* rhombohedral BePb4SSe4 (R3m, No. 160): OFR2 theoretical energy gap 0.5 eV
* tetragonal intermetallic NiIn2 (P4/mmm, No. 123): BEEF-vdW theoretical energy gap 0.0 eV
* tetragonal intermetallic CuAuSn (I4/mmm, No. 139), [110] axis strained uniaxially by +4.5%: optB88-vdW theoretical energy gap 0.0 eV
* monoclinic sulfur dioxide (P2_1, No. 4): HSE06+D3 theoretical energy gap 4.4 eV
* Pb3O4 (Pbam): HSE06 theoretical energy gap 1.9 eV [measured: Pb3O4 (red lead, P42/mbc): band gap = 2.14 eV]
* hexagonal intermetallic TaWPt6 (P-6m2, No. 187): HISS+SOC theoretical energy gap 0.0 eV
* CdS (P63mc), at 1.5 GPa: PBE0 theoretical energy gap 2.9 eV [measured: CdS (F-43m) at ambient pressure: band gap = 2.5 eV]
* sphalerite (zinc sulfide): HSE06 theoretical energy gap 3.4 eV [measured: band gap = 3.66 eV (zincblende, 300 K)]